{"formula": "RbNaZnS2", "sg": "C2/c", "xc": "r²SCAN", "d_min(Na–first shell) [Å]": 2.717, "longest Na–neighbour distance in the first coordination sphere [Å]": 2.718}
{"formula": "PbSiSn8", "sg": "I-4", "xc": "WC", "remark": "doubtful: it includes the strain energy of another functional's geometry", "formation enthalpy [eV/atom]": 0.07}
{"formula": "Cd5ZnSSe5", "sg": "R3", "case": "+1% biaxial strain in the (0001) plane", "xc": "GGA-PBEsol", "average volume per atom [Å^3/atom]": 26.8}
{"formula": "Ta4W", "sg": "R-3m", "xc": "AM05", "density of states N(E) averaged over approximately E_F ± 0.2 eV [states/eV per atom]": 1.053}
{"formula": "LaPd4Zn", "sg": "Cmmm", "case": "-3% (100) biaxial strain", "xc": "HISS", "lowest zone-center optical phonon frequency (negative if imaginary) [cm^-1]": 51.13}
{"formula": "Ni3CuAl2", "sg": "P4/mmm", "xc": "vdW-DF3-opt1", "density of states N(E) averaged over approximately E_F ± 0.2 eV [states/eV per atom]": 0.504}
{"formula": "Ag2GeMgTe4", "sg": "I-4", "xc": "r²SCAN", "lowest zone-center optical phonon frequency (negative if imaginary) [cm^-1]": 26.42}
{"formula": "AsKLi2", "sg": "Pmmn", "xc": "WC", "computed energy band gap [eV]": 0.69}
{"formula": "Al2Cr3Mn", "sg": "P4mm", "xc": "r²SCAN", "average volume per atom [Å^3/atom]": 12.1}
{"formula": "InAl4Sb5", "sg": "Imm2", "case": "+1.5% biaxial strain in the (001) plane", "xc": "HSE", "computed minimum vertical band gap [eV]": 1.579}
{"formula": "AgCuSc2Se4", "sg": "I-42m", "xc": "r²SCAN+D3(BJ)-ATM", "average volume per atom [Å^3/atom]": 25.4}
{"formula": "CdMgS3Zn", "sg": "P6_3mc", "xc": "r²SCAN-L", "remark": "doubtful: it includes the strain energy of another functional's geometry", "formation enthalpy [eV/atom]": -1.08}
{"formula": "AsBiMg2Sr", "sg": "P3m1", "xc": "GGA-PBEsol", "remark": "without LO-TO splitting", "maximum zone-center phonon frequency (no LO-TO splitting) [cm^-1]": 252}
{"formula": "HgMg2Te5Zn2", "sg": "R3m", "case": "under 1 GPa", "xc": "HSE", "average volume per atom [Å^3/atom]": 31.4}
{"formula": "IrLa2Rh", "sg": "Fm-3m", "xc": "HSEsol+SOC", "density of states N(E) averaged over approximately E_F ± 0.2 eV [states/eV per atom]": 0.384}
{"formula": "AgF4Sr", "sg": "I4/mcm", "xc": "r²SCAN+SOC", "average volume per atom [Å^3/atom]": 15.4}
{"formula": "O4SiZn2", "sg": "P-3m1", "xc": "HSE", "computed minimum vertical band gap [eV]": 4.346, "measured": "O4SiZn2 (willemite, R-3): band gap 5.4 eV"}
{"formula": "CoSn2", "sg": "I4/mcm", "xc": "HSEsol+SOC", "average volume per atom [Å^3/atom]": 17.2, "measured": "volume 18.42 Å³/atom (diffraction)"}
{"formula": "ordered Cs0.25K0.75H", "sg": "I4/mmm", "xc": "r²SCAN", "remark": "without LO-TO splitting", "maximum zone-center phonon frequency (no LO-TO splitting) [cm^-1]": 698}
{"formula": "Cd4SnSe5", "sg": "I4/mmm", "xc": "r²SCAN", "average volume per atom [Å^3/atom]": 23.8}
{"formula": "CsFH", "sg": "C2/m", "xc": "GGA-PBEsol", "remark": "doubtful", "electron effective mass [m₀]": 0.76}
{"formula": "GeO4Zr", "sg": "I-4m2", "xc": "SevenNet-l3i5 (machine-learned potential)", "average volume per atom [Å^3/atom]": 13.0, "measured": "GeO4Zr (I41/a): volume 10.41 Å³/atom (diffraction)"}
{"formula": "TiPtSi", "sg": "F-43m", "case": "+1% biaxial strain in the (110) plane", "xc": "LDA", "computed minimum vertical band gap [eV]": 1.518}
{"formula": "InNY3", "sg": "Pm-3m", "xc": "HSE", "average volume per atom [Å^3/atom]": 22.1}
{"formula": "BiLu3O3", "sg": "C2/m", "xc": "r²SCAN+D3(BJ)-ATM", "average volume per atom [Å^3/atom]": 17.5}
{"formula": "Be2CdSSe3Te2Zn3", "sg": "P1", "xc": "GGA-PBEsol", "remark": "doubtful", "m_h* (harmonic average over directions) [m₀]": 0.280}
{"formula": "HfAl", "sg": "Cmcm", "case": "on the lattice of HfNi", "xc": "r²SCAN", "density of states N(E) averaged over approximately E_F ± 0.2 eV [states/eV per atom]": 0.475, "Fermi velocity averaged over the Fermi surface [10⁵ m/s]": 5.610}
{"formula": "As3Cs2Mg4Na2Sb", "sg": "I4mm", "case": "-2.4% (001) biaxial strain", "xc": "r²SCAN", "cell length a [Å]": 6.266, "lattice parameter c [Å]": 18.22, "ρ [g/cm3]": 3.507, "average distance from each atom to its closest neighbor [Å]": 2.939, "d_min(Mg–first shell) [Å]": 2.649, "longest Mg–neighbour distance in the first coordination sphere [Å]": 3.295}
{"formula": "GeK2Na2O4", "sg": "C2/m", "xc": "r²SCAN", "electron effective mass [m₀]": 0.37}
{"formula": "CuKMgSe2", "sg": "P2/c", "case": "under 6 GPa", "xc": "r²SCAN", "longest Mg–neighbour distance in the first coordination sphere [Å]": 2.542, "volumetric change [%]": -17.04}
{"formula": "Ag2AlGaSc2", "sg": "Amm2", "xc": "rVV10", "density of states N(E) averaged over approximately E_F ± 0.4 eV [states/eV per atom]": 0.684}
{"formula": "In5GaAs3PSb2", "sg": "P1", "xc": "GGA-PBEsol", "average volume per atom [Å^3/atom]": 28.7}